Benchmark for CoPdO2 delafossite

### Highest zone-center phonon (calculated without LO-TO splitting)
| source | value | notes |
|---|---|---|
| LDA | 708.2 cm⁻¹ | calculated |
| PET-OMAD-S (machine-learned potential) | 690.3 cm⁻¹ | calculated |
| HISS | 791.1 cm⁻¹ | calculated |
| PET-MAD-S 1.6 (machine-learned potential) | 699.9 cm⁻¹ | calculated |
| HSE06 | 753.6 cm⁻¹ | calculated |
| r2SCAN | 714 cm⁻¹ | calculated |
| CHGNet 0.3.0 (machine-learned potential) | 469.7 cm⁻¹ | calculated |
| r²SCAN+U | 733 cm⁻¹ | calculated |
| HSE12s | 790.5 cm⁻¹ | calculated |
| MACE-MPA-0 (machine-learned potential) | 525 cm⁻¹ | calculated |
| vdW-DF2 | 626.6 cm⁻¹ | calculated |
| PBEsol | 687.2 cm⁻¹ | calculated |
| PET-OMat-S (machine-learned potential) | 681 cm⁻¹ | calculated |
| lab | 730 cm⁻¹ | delafossite, single crystal |

### Bulk modulus
| source | value | notes |
|---|---|---|
| PET-MAD, Reuss's bound at 300 K, on a structure that the potential relaxed and DFT didn't | 214 GPa | calculated |
| revTPSS | 225 GPa | calculated |
| r²SCAN0 | 247 GPa | calculated |
| r²SCAN+D3 | 235 GPa | calculated |
| r2SCAN | 229 GPa | calculated |
| LDA | 257 GPa | calculated |
| PET-OMat, Reuss's bound at 300 K, on a structure that the potential relaxed and DFT didn't | 162 GPa | calculated |
| revPBE+D3 | 213 GPa | calculated |
| HSE06 | 233 GPa | calculated |
| rev-vdW-DF2 | 215 GPa | calculated |
| PBE | 202 GPa | calculated |
| vdW-DF-cx | 226 GPa | calculated |
| PBEsol | 233 GPa | calculated |
| PBE0 | 234 GPa | calculated |
| lab | 224 GPa | delafossite, 3rd-order Birch-Murnaghan fit, high-pressure XRD |